{"formula": "Pd2Ti", "sg": "#139", "case": "(001) surface plane, 12.9 Å film", "xc": "HISS", "remark": "doubtful: it includes the strain energy of another functional's geometry", "surface energy [J/m²]": 1.8}
{"formula": "ordered Rb0.8K0.2H", "sg": "#166", "xc": "SevenNet-0 (machine-learned potential)", "formation energy [eV per atom]": -0.2}
{"formula": "WSSe", "sg": "#58", "case": "ultrathin sheet, 1 layer", "xc": "PET-OMAD-S+D3(BJ) (machine-learned potential)", "cleavage energy [J/m²]": 0.9}
{"formula": "Al2Zr6P", "sg": "#189", "case": "(10-10) surface plane, 19.5 Å film", "xc": "MACE-MPA-0 (machine-learned potential)", "surface energy [J/m²]": 1.7}
{"formula": "CuFrO", "sg": "#63", "case": "(100) surface plane, 6.1 Å film", "xc": "DFT-HSE06", "theoretical smallest direct gap [eV]": 1.572}
{"formula": "Ga4Cu2AuAg3", "sg": "#38", "xc": "DFT (LDA)", "remark": "doubtful: it includes the strain energy of another functional's geometry", "energy of mixing from Ag2CuGa2 and Au2CuGa2 in the I4mm structure [meV/atom]": -12.35}
{"formula": "Cd4NaP3", "sg": "#166", "case": "(11-20) surface plane, 4.3 Å film", "xc": "DFT-HSE06", "theoretical band gap [eV]": 1.2, "experiment": "Cd4NaP3 (R-3m): band gap 1.0 eV (nanostructure, diffuse reflectance)"}
{"formula": "SnNbS2Se2", "sg": "#164", "case": "In substitutional on Sn (In_Sn), 1 in 4", "xc": "PBEsol+DMFT", "largest lasting moment of a d shell in the paramagnet [μB]": 0.189, "largest instantaneous moment of a d shell [μB]": 1.705}
{"formula": "Al2Nb3ZrC2", "sg": "#156", "case": "(11-20) surface plane, 4.7 Å film", "xc": "DFT-r2SCAN", "mean distance to the nearest neighbour [Å]": 2.272, "distance between the film's outermost nuclei [Å]": 3.338, "shortest distance between two atoms [Å]": 2.038}
{"formula": "LaIrZn", "sg": "Pnma", "case": "(100) surface, 10.6 Å film", "xc": "mTASK", "work function [eV]": 3.4}
{"formula": "LiCsSeO4", "sg": "#216", "case": "(110) surface plane, 14.4 Å film", "xc": "DFT (LDA)", "remark": "doubtful: it includes the strain energy of another functional's geometry", "surface energy [J/m²]": 0.3}
{"formula": "CdFr2Te2", "sg": "#72", "xc": "r²SCAN50", "theoretical widest gap near the Fermi level [eV]": 4.482, "theoretical gap between filled and empty levels [eV]": 4.482}
{"formula": "BiNiSe", "sg": "#198", "case": "(001) surface plane, 9.2 Å film", "xc": "optB86b-vdW", "work function [eV]": 4.5}
{"formula": "Pt3Ag2", "sg": "P1", "case": "neutral Pt vacancy (site 2 of 6), 30-atom cell", "xc": "DFT-PBEsol", "density of states within about 0.4 eV of the Fermi level [states/eV per atom]": 0.865}
{"formula": "AgHS", "sg": "#40", "case": "(110) surface plane, 10.8 Å film", "xc": "PET-MAD-S 1.6 (machine-learned potential)", "surface energy [J/m²]": 0.2}
{"formula": "kesterite ZnCu2GeTe4", "case": "Pd substitutional on Cu (Pd_Cu) (site 2 of 2), 1 in 8", "xc": "DFT-HSE06", "remark": "doubtful: it includes the strain energy of another functional's geometry", "substitution energy [eV]": 0.4}